Simulation summary

## InSb3Se2Te4, 2D sheet
HSE06 results
computed smallest direct gap: 1.397 eV

## fcc titanium
CHGNet 0.3.0 (machine-learned potential) results
volume: 17.4 Å³ per atom
experimental value: Ti (P63/mmc): volume = 17.66 Å³/atom (diffraction)

## Cu4In3AlO8 (P2/m, monoclinic), at p = 4 GPa
SCAN results
remark: doubtful
hole mass (harmonic mean over directions): 3.163 m_e

## hexagonal silver oxide (P-3m1, trigonal), (0001) biaxial strain, ε = +4.5%
LAK results
volume: 16.1 Å³ per atom
experimental value: unstrained Ag2O (Pn-3m): volume = 17.98 Å³/atom (diffraction)

## B1 zirconium nitride
PBE results
density of states within about 0.2 eV of the Fermi level: 0.342 states/eV per atom
mean Fermi velocity: 9.986 10⁵ m/s

## TiNbGe2Si2 (C2, monoclinic)
PBEsol results
density of states within about 0.2 eV of the Fermi level: 0.280 states/eV per atom

## beta-NiZn (Pm-3m, cubic)
optB88-vdW results
volume: 12.1 Å³ per atom
experimental value: volume = 12.30 Å³/atom (diffraction)

## CaMg4Zr (P-6m2, hexagonal)
MACE-MPA-0 (machine-learned potential) results
elastic constant C44: 12.57 GPa